Within r2SCAN+D3(BJ), Ta2O5 (No. 65) (+3% shear, axes [001] and [100]) (remark: doubtful) is found to have a static dielectric constant of 231.1. Experiment gives unstrained Ta2O5 (phase not stated) a static permittivity of 25 (bulk material).

rhombohedral Sb2Te3 (No. 166) (uniaxially strained by -1.6% along [1-100]) was studied in rVV10, where its lowest zone-center optical phonon frequency (negative if imaginary) equals 45.47 cm⁻¹.

SnCSi3 (No. 8) was studied in r2SCAN meta-GGA, where its heat of formation equals 0.31 eV/atom.

Ti3Au2 (I4/mmm) was studied in r2SCAN meta-GGA, where its DOS within ~0.2 eV of EF equals 1.174 states/eV per atom.

Zr2Pt2GaSb (No. 122) (uniaxially strained by +2.4% along [110]) was studied in HSE06 hybrid DFT, where its calculated direct band gap equals 1.281 eV.

Within PET-OMAD-S (machine-learned potential), SrY2Se4 (No. 227) is found to have a lowest zone-center optical phonon frequency (negative if imaginary) of 42.28 cm⁻¹.

Within HSE06+D3, AsSeCl (No. 156) is found to have a lattice parameter a of 3.695 Å, a unit-cell parameter c of 6.160 Å, a D_calc of 4.316 g cm⁻³ and a ⟨dNN⟩ of 2.612 Å.

CaLaPdCu (Amm2) was studied in DFT (PBEsol), where its polycrystalline transverse sound velocity equals 1.847 km/s and its θD from the mean sound velocity equals 215.2 K.

Within HSE06 hybrid DFT, ZrNi2Zn3 (P6/mmm) is found to have a DOS within ~0.2 eV of EF of 0.516 states/eV per atom.

Within PET-OMat-S (machine-learned potential), YTi2Ge2 (No. 139) is found to have a heat of formation of -0.69 eV/atom.

IrRhIn2 (No. 47) was studied in BLYP (remark: doubtful: it includes the strain energy of another functional's geometry), where its heat of formation equals -0.03 eV/atom.

Within DFT (PBEsol), MoWSi2C4 (No. 156) is found to have a bulk modulus K of 236 GPa.

Within HISS, Y2AsN (No. 123) is found to have a lowest zone-center optical phonon frequency (negative if imaginary) of -195.4 cm⁻¹.

Within rVV10, InSiS3 (No. 162) (+1% biaxial (0001) strain at constant perpendicular cell length) is found to have a lowest zone-center optical phonon frequency (negative if imaginary) of 44.87 cm⁻¹.

Within r2SCAN meta-GGA, Sr2Ag3In (Cm) (at 3 GPa) is found to have a longest center-to-vertex distance in the Ag coordination polyhedron of 3.558 Å and a relative volume change of -5.886 %.

Within DFT (PBEsol), TiRhAl2 (No. 187) (remark: without LO-TO splitting) is found to have a highest optical phonon frequency at Γ of 348 cm⁻¹.

Within MEAM (force field), rock-salt TiN (No. 225) (+1.5% biaxial (001) strain at constant perpendicular cell length) is found to have an E_strain of 9.308 meV per atom and a direction-averaged in-plane stress σip (positive for tension) of 10.04 GPa.

Ti2ZnGe3 (No. 38) ((100) plane strained biaxially by +2%) was studied in HSE12s, where its DOS within ~0.2 eV of EF equals 0.394 states/eV per atom, its E_strain equals 8.131 meV per atom and its direction-averaged in-plane stress σip (positive for tension) equals 4.000 GPa.

YCo2GeAs (Fmm2) was studied in r2SCAN meta-GGA, where its volume per atom equals 15.7 Å^3/atom.

A15 Cr3Ge ((111) plane strained biaxially by -4.5%) was studied in v2-sregTM, where its DOS within ~0.2 eV of EF equals 0.734 states/eV per atom.

Y2Ta2GeSi (No. 99) was studied in AM05, where its DOS within ~0.2 eV of EF equals 0.980 states/eV per atom.

Within r2SCANh, Ga3Al2N5 (No. 119) (under 6 GPa) is found to have a calculated direct band gap of 3.888 eV. Experiment gives Al0.4Ga0.6N (alloy, wurtzite, P63mc) a band gap of 4.22 eV (film, 295 K, optical transmission).

Sr2La2Ag2SeS5 (No. 8) was studied in r2SCAN meta-GGA, where its heat of formation equals -1.87 eV/atom.

Within PET-OMat-S (machine-learned potential), Ba2Al7Si (No. 115) is found to have a bulk modulus K of 52 GPa.

Be4SeTe3 (No. 115) (under 4 GPa) was studied in HSE06 hybrid DFT, where its calculated VBM–CBM gap equals 2.45 eV.

ZrFe4Pd (No. 216) was studied in r2SCAN meta-GGA, where its calculated VBM–CBM gap equals 0.00 eV.

Within WC, ScGaBi2S6 (Pm) is found to have a heat of formation of -0.79 eV/atom.

Within PET-OMAD-S (machine-learned potential), cristobalite-type GeO2 (No. 92) ((110) plane strained biaxially by +3%) is found to have an E_strain of 3.270 meV per atom and a direction-averaged in-plane stress σip (positive for tension) of 1.165 GPa.

Within r2SCAN+D3(BJ), Hf4Ta4Se3S (No. 107) is found to have a calculated VBM–CBM gap of 0.00 eV.

ZrRh3B (No. 221) was studied in HSE06 hybrid DFT, where its calculated VBM–CBM gap equals 0.00 eV.

WCo2Al3 (No. 123) was studied in r2SCAN meta-GGA, where its D_calc equals 8.445 g cm⁻³, its ⟨dNN⟩ equals 2.487 Å, its lattice parameter a equals 2.788 Å, its unit-cell parameter c equals 9.677 Å and its average nearest-neighbor distance at the 8-coordinate W site equals 2.791 Å.

Within r2SCAN meta-GGA, Li3AsSe4 (No. 215) is found to have a direction-averaged lattice contribution to the thermal conductivity at 300 K of 4.396 W/m·K and an isotropic average of the lattice thermal conductivity tensor at 300 K in the absence of isotopic disorder of 4.564 W/m·K.